{"formula": "Hf4InSn", "sg": "P4/mcc", "xc": "SevenNet-0 (machine-learned potential)", "mean atomic volume [Å³ per atom]": 22.7}
{"formula": "CaSb2F12", "sg": "C2", "xc": "rVV10", "mean atomic volume [Å³ per atom]": 14.7}
{"formula": "La2AsTe", "sg": "Pmmn", "xc": "HSE06 hybrid DFT", "mean atomic volume [Å³ per atom]": 31.6}
{"formula": "PbBi2Te3Se", "sg": "Pm", "xc": "GFN1-xTB (tight binding)", "mean atomic volume [Å³ per atom]": 29.1}
{"formula": "Ti6CuGa2", "sg": "P-62m", "xc": "HSE06 hybrid DFT", "mean atomic volume [Å³ per atom]": 16.0}
{"formula": "IrNi5", "sg": "P-62m", "xc": "DFT (PBEsol)", "mean atomic volume [Å³ per atom]": 11.1}
{"formula": "HfVMnSi2", "sg": "C2/m", "xc": "r2SCAN meta-GGA", "mean atomic volume [Å³ per atom]": 14.5}
{"formula": "Cu2SiS3", "sg": "Cmc2_1", "xc": "HSE06 hybrid DFT", "mean atomic volume [Å³ per atom]": 17.9}
{"formula": "Al3InB4Sb6As2", "sg": "Cm", "xc": "rev-vdW-DF2", "mean atomic volume [Å³ per atom]": 22.9}
{"formula": "Mg2GeO4", "sg": "Fd-3m", "experiment": "volume = 10.01 Å³/atom (diffraction)", "xc": "HSE06 hybrid DFT", "mean atomic volume [Å³ per atom]": 10.0}
{"formula": "Ca4Ag4Bi3Sb", "sg": "Pm", "xc": "r2SCAN meta-GGA", "mean atomic volume [Å³ per atom]": 26.2}
{"formula": "Pd2Au5AgHg", "sg": "Cm", "xc": "PET-OMAD-S (machine-learned potential)", "mean atomic volume [Å³ per atom]": 16.6}
{"formula": "Co8MnAl3Ga4", "sg": "Pm-3m", "xc": "SevenNet-0 (machine-learned potential)", "mean atomic volume [Å³ per atom]": 11.8}
{"formula": "AlB2N2P", "sg": "I-4m2", "xc": "r2SCAN+D3(BJ)-ATM", "mean atomic volume [Å³ per atom]": 9.3}
{"formula": "Rh2Co3", "sg": "I4/mmm", "xc": "SevenNet-0 (machine-learned potential)", "mean atomic volume [Å³ per atom]": 12.2}
{"formula": "WCr3", "sg": "Fm-3m", "xc": "DFT (PBEsol)", "mean atomic volume [Å³ per atom]": 12.4}